Computed values

We ran r2SCAN meta-GGA on MgRh2Ge (Fm-3m) and found that its reflectance dip wavelength is 610 nm and its dip reflectance is 45 %.
When Cu3Mg4Rh (P4/mmm) is calculated with r2SCAN meta-GGA, the density of states at the Fermi energy is 0.42 per eV per atom.
When AuBiTe2 (R-3m) is calculated with r2SCAN+rVV10, the ΔE(VB1–VB2) is 0.11 eV.
When LaRhSi2Zn (I-4m2) is calculated with r2SCAN meta-GGA, the electric field gradient V_zz at Zn is -0.71 ×10²¹ V/m², the zinc electric field gradient (EFG) asymmetry parameter is 0.00, the Zn NQCC (absolute value) is 2.11 MHz, the highest nuclear quadrupole resonance frequency of zinc is 0.633 MHz, the electric field gradient V_zz at Si is 1.97 ×10²¹ V/m² and the silicon electric field gradient (EFG) asymmetry parameter is 0.85.
We ran r2SCAN+rVV10 on Cl7Cs4Pu (C2/m) and found that its electron effective mass along [010] is 3.5 m₀.
We ran r2SCAN meta-GGA on Ga3GeLa2Pt4 (P-4m2) and found that its unscreened plasma frequency is 4.22 eV, its rms electron group velocity at E_F is 5.23 ×10⁵ m/s, its ρ_0λ product is 14.8 ×10⁻¹⁶ Ω m², its min. plasma freq. is 2.56 eV, its largest principal plasma frequency is 4.85 eV and its product of resistivity and electron mean free path along the most favourable axis is 11.2 ×10⁻¹⁶ Ω m².
When AgCuPd2 (R3m) is calculated with r2SCAN meta-GGA, the electric field gradient V_zz at Cu is -2.04 ×10²¹ V/m², the copper electric field gradient (EFG) asymmetry parameter is 0.00, the Cu NQCC (absolute value) is 10.8 MHz, the highest nuclear quadrupole resonance frequency of copper is 5.41 MHz, the electric field gradient V_zz at Ag is -2.67 ×10²¹ V/m² and the silver electric field gradient (EFG) asymmetry parameter is 0.00.
When Au3In6Sr2 (P-62m) is calculated with r2SCAN meta-GGA, the mean net atomic charge of Sr from Bader analysis is 1.46 e, the mean net atomic charge of Au from Bader analysis is -1.22 e and the mean net atomic charge of In from Bader analysis is 0.13 e.
When CLa2Ru2Sn2 (C2/m) is calculated with r2SCAN meta-GGA, the C11 is 165 GPa, the C12 is 58.5 GPa, the C13 is 45.2 GPa, the C22 is 168 GPa, the C23 is 76.9 GPa and the C33 is 118 GPa.
We ran r2SCAN meta-GGA on La6N5O (C2/m) and found that its C11 is 224 GPa, its C12 is 84.7 GPa, its C13 is 85.5 GPa, its C22 is 226 GPa, its C23 is 85.8 GPa and its C33 is 225 GPa.
When B4GdRu4 (I4_1/acd) is calculated with r2SCAN meta-GGA, the E_form is -0.51 eV/atom.
When Li3Se6Sm2Tm (C2/m) is calculated with r2SCAN shifted to the HSE06 gap (remark: 4f levels left out), the theoretical E_onset − E_g is 1.09 eV, the direct absorption onset at α = 10 μm⁻¹ is 3.44 eV, the direct absorption coefficient at 589 nm is 0.00 per μm and the ideal PCE at 0.5 μm absorber thickness (direct transitions only) is 1.5 %.
We ran HSE06 hybrid DFT on AsFr2I6Rb (Fm-3m) and found that its theoretical energy band gap is 3.07 eV.
We ran r2SCAN meta-GGA on AgHf4S8 (F-43m) and found that its unscreened plasma frequency is 2.26 eV, its rms electron group velocity at E_F is 3.93 ×10⁵ m/s and its ρ_0λ product is 38.5 ×10⁻¹⁶ Ω m².
We ran r2SCAN+rVV10 on Br6CaK2Sn (R3) and found that its CBM effective mass is 1.30 m₀.
We ran r2SCAN+U+rVV10 on Cl6CoMnTl (P1) and found that its E_form is -1.15 eV/atom.
When CsKUS3 (C2/c) is calculated with r2SCAN+rVV10, the n(Cs 5p) per atom summed over filled states is 6.0, the Cs 5p-band center vs. VBM (occupied states) is -8.56 eV, the n(K 3p) per atom summed over filled states is 6.0, the K 3p-band center vs. VBM (occupied states) is -13.90 eV, the n(U 6d) per atom summed over filled states is 2.4 and the n(U 5f) per atom summed over filled states is 2.8.
We ran HSE06 hybrid DFT on monoclinic Br5KPb2 and found that its theoretical energy band gap is 3.90 eV. In the lab, it shows an optical gap of 3.46 eV (monoclinic, optical absorption edge).
We ran HSE06 hybrid DFT on PbSb2O6-type CaSb2O6 (P-31m) and found that its theoretical minimum vertical gap between the valence and conduction bands is 5.10 eV, its theoretical electronic band gap E_g with SOC included is 4.79 eV and its theoretical E_g^dir (with SOC) is 5.11 eV. When it is measured, the band gap is 3.6 eV (layered structure).
When Ge3Ir6SiY (P-6m2) is calculated with r2SCAN meta-GGA, the bulk modulus K is 241 GPa.
When Mg2Rh3Ti (P4/mmm) is calculated with r2SCAN meta-GGA, the bulk modulus K is 150 GPa.
When Cu3NiZn2 (C2/m) is calculated with r2SCAN meta-GGA, the unscreened Drude plasma frequency ħω_p is 6.28 eV, the minimum unscreened plasma energy over polarizations is 5.22 eV, the lowest volume plasmon energy E_p is 11.23 eV, the plasmonic quality factor −ε_1/ε_2 at 633 nm is 0.98, the solar-weighted absorptance of an optically thick sample is 26 % and the fraction of daylight transmitted by a 10-nm-thick film is 30 %.
When Pu2O(AsO4)2 (C2221) is calculated with r2SCAN+U, the energy above the hull (EAH) is 0.0 meV per atom and the mass density is 6.08 g/cm³.
When O20YZr9 (P1) is calculated with HSE06 hybrid DFT, the theoretical energy band gap is 2.17 eV.
When Zr2TaZn (P4/mmm) is calculated with r2SCAN meta-GGA, the Zr 4d partial density of states at the Fermi level per eV per Zr atom is 0.97, the Ta 5d partial density of states at the Fermi level per eV per Ta atom is 1.27 and the Zn 3d partial density of states at the Fermi level per eV per Zn atom is 0.018.
When Br6Cs2NaNb (Fm-3m) is calculated with r2SCAN+rVV10, the E_form is -1.63 eV/atom.
When Ga2Hf3Zn4 (C2/m) is calculated with r2SCAN meta-GGA, the mean atomic volume is 16.5 Å³/atom.
We ran r2SCAN meta-GGA on B2CaO6Sc (R-3) and found that its Sc NQCC (absolute value) is 8.50 MHz, its highest nuclear quadrupole resonance frequency of scandium is 1.82 MHz, its electric field gradient V_zz at B is 2.75 ×10²¹ V/m², its boron electric field gradient (EFG) asymmetry parameter is 0.00, its B NQCC (absolute value) is 2.70 MHz and its highest nuclear quadrupole resonance frequency of boron is 1.35 MHz.
We ran r2SCAN+U on BaO8P2V (P-1) and found that its mean atoms-in-molecules (AIM) basin volume for Ba is 24.4 Å3, its mean atoms-in-molecules (AIM) basin volume for V is 6.7 Å3, its mean atoms-in-molecules (AIM) basin volume for P is 2.8 Å3 and its mean atoms-in-molecules (AIM) basin volume for O is 15.2 Å3.
When C12H8MnN4S2 (C2/c) is calculated with r2SCAN+rVV10, the n(Mn 3d) per atom summed over filled states is 5.2, the Mn 3d-band center vs. VBM (occupied states) is -2.17 eV, the n(C 2p) per atom summed over filled states is 2.5, the C 2p-band center vs. VBM (occupied states) is -5.72 eV, the n(N 2p) per atom summed over filled states is 3.6 and the N 2p-band center vs. VBM (occupied states) is -4.93 eV.
We ran r2SCAN meta-GGA on Cs8O19Ta6 (I4/m) and found that its nearest-neighbour bond length d(Ta–O) is 1.81 Å and its nearest-neighbour bond length d(Cs–O) is 2.92 Å.
We ran r2SCAN meta-GGA on V2CuZn (Pmma) and found that its n(V 3d) per atom summed over filled states is 4.0, its centroid of the occupied V 3d PDOS (E_F = 0) is -1.55 eV, its n(Cu 3d) per atom summed over filled states is 9.8, its centroid of the occupied Cu 3d PDOS (E_F = 0) is -3.32 eV, its n(Zn 3d) per atom summed over filled states is 10 and its centroid of the occupied Zn 3d PDOS (E_F = 0) is -7.51 eV.